Calculated properties

WHf in P4/mmm, no. 123 / DFT (PBE) / calculated band gap 0.00 eV
NiPt₂Co₂Fe₅ in P4/mmm, no. 123, -1% uniaxial strain along [110] / r2SCAN meta-GGA / density of states within about 0.2 eV of the Fermi level 0.599 states/eV per atom / spin polarisation near the Fermi level -56.59 % / largest spin moment on one atom 3.068 μB
KNaF2 in R-3m, +4.5% shear strain between [11-20] and [0001] / WC / calculated smallest direct gap 6.152 eV
cadmium(II) selenide in P6₃/mmc, no. 194 / DFT (PBE) / volume 23.8 Å³ per atom [measured: CdSe (P63mc): volume = 28.05 Å³/atom (diffraction)]
Ge₃Sn₃N₈ in Pm, no. 6 / PET-OMat-S+D3(BJ) (machine-learned potential) / volume 14.1 Å³ per atom
Ba2ZrHfO6 in P4/mmm / DFT (PBE) / formation energy -3.34 eV per atom
Fe2Pt3Pd3 in P4mm / EAM (force field) / shear modulus (Hill average) 70.43 GPa / Young's modulus (Hill average) 191.8 GPa / elastic constant C11 291.1 GPa / elastic constant C12 202.7 GPa / elastic constant C13 200.3 GPa / elastic constant C33 287.5 GPa
PtTiSi in Pnma, no. 62, +2.4% biaxial strain in the (100) plane, other dimensions held / r2SCAN meta-GGA / energy relative to the unstrained cell 23.75 meV/atom / mean in-plane stress, positive in tension 10.36 GPa